TaNi2Pt5 (space group Pbam, #55) was studied in r2SCAN, where its atomic volume equals 14.4 Å^3/atom.

Ca3Ni4Al2 (space group C2/m) was studied in r2SCAN, where its atomic volume equals 18.8 Å^3/atom.

Within r²SCAN+rVV10, K2Li2CeSe4 (space group C2/m, #12) is found to have an atomic volume of 26.0 Å^3/atom.

Within r2SCAN, Sr2Ir2Cu (space group Immm, #71) is found to have an atomic volume of 22.3 Å^3/atom.

Within r2SCAN, Sr2Ca3Ga5Si5 (space group P-6m2) is found to have an atomic volume of 22.4 Å^3/atom.

Nb2PdAl (space group P4/mmm, #123) was studied in r2SCAN, where its atomic volume equals 16.3 Å^3/atom.

Au6Sn2Ge (space group C2/m, #12) was studied in r2SCAN, where its atomic volume equals 21.1 Å^3/atom.

Within r2SCAN, Y2RuAg (space group Fm-3m) is found to have an atomic volume of 21.4 Å^3/atom.

Within r2SCAN, Ba2Pt6AlSi (space group R-3m, #166) is found to have an atomic volume of 21.4 Å^3/atom.

SbF3 (space group Ama2) was studied in r²SCAN+rVV10, where its atomic volume equals 15.5 Å^3/atom. Measurements on it find a volume of 16.76 Å³/atom (diffraction).

Within r2SCAN, LaCo3Ni2 (space group P6/mmm, #191) is found to have an atomic volume of 14.3 Å^3/atom.

Within r2SCAN, CuInTiS3 (space group Cmcm) is found to have an atomic volume of 19.2 Å^3/atom.

NaHgAlCl6 (space group C2, #5) was studied in r²SCAN+rVV10, where its atomic volume equals 28.6 Å^3/atom.

Ag2AlF6 (space group P2_1/c, #14) was studied in r2SCAN, where its atomic volume equals 14.0 Å^3/atom.

Within r²SCAN+U, Cs3CaCu2F9 (space group C2, #5) is found to have an atomic volume of 16.6 Å^3/atom.

Bi4VTe7 (space group P-3m1, #164) was studied in r²SCAN+rVV10, where its atomic volume equals 33.0 Å^3/atom.